Computed values

Within hybrid DFT (HSE06), triclinic FeMoO4 in P-1, triclinic is found to have a computed band gap E_g of 2.0 eV.
Within DD-RSH-CAM with spin-orbit coupling, rhombohedral LiTaTeO6 in R3, rhombohedral is found to have a computed band gap E_g of 5.7 eV.
orthorhombic Ca3Sn2O7 in Cmc2_1, orthorhombic was studied in hybrid DFT (HSE06), where its computed band gap E_g equals 4.5 eV.
orthorhombic ordered Sb2Se1.5S1.5 in Pmc2_1, orthorhombic was studied in HSE06+D3, where its computed band gap E_g equals 1.4 eV. Experiment gives Sb2Se1.5S1.5 (alloy, Pnma) a band gap of 1.33 eV (nanostructure, optical absorption).
tetragonal Cu2MgSiS4 in I-42m, tetragonal was studied in DD-r²SCANH with spin-orbit coupling, where its computed band gap E_g equals 3.4 eV. In experiments on Cu2MgSiS4 (Pmn21), the band gap is 3.2 eV (powder, UV/Vis/NIR diffuse reflectance).
alumotantite (AlTaO4) was studied in G0W0 with spin-orbit coupling, where its computed band gap E_g equals 5.5 eV.
Y3GaN in Pm-3m was studied in DFT (r2SCAN), where its computed band gap E_g equals 0.0 eV.
Within r²SCAN0, calcium ferrite-type CaAl2O4 is found to have a computed band gap E_g of 7.9 eV.
Within hybrid DFT (HSE06), CaMg2F6 in P42/mnm is found to have a computed band gap E_g of 9.2 eV.
NaDyCu6O8 in Pm-3 was studied in r²SCAN+U (remark: 4f levels left out), where its computed band gap E_g equals 0.9 eV.
Within DD-RSH-CAM with spin-orbit coupling, wurtzite ZnS in P6_3mc, hexagonal is found to have a computed band gap E_g of 4.1 eV. In the lab, it shows a band gap of 3.91 eV (2H, 2 K, gap at Gamma).
trigonal Li3DyP2 in P-3m1, trigonal was studied in DD-RSH-CAM (remark: 4f levels left out), where its computed band gap E_g equals 0.8 eV.
BaZnS2 in Pnma was studied in HSEsol, where its computed band gap E_g equals 2.8 eV.
ScSbSe3 in Pnma was studied in HSE06+D3, where its computed band gap E_g equals 1.6 eV.
Within hybrid DFT (HSE06), tetragonal Na2HgO2 in I4/mmm, tetragonal is found to have a computed band gap E_g of 2.9 eV.
Within hybrid DFT (HSE06), orthorhombic Rb2PbO3 in Pnma, orthorhombic is found to have a computed band gap E_g of 2.7 eV.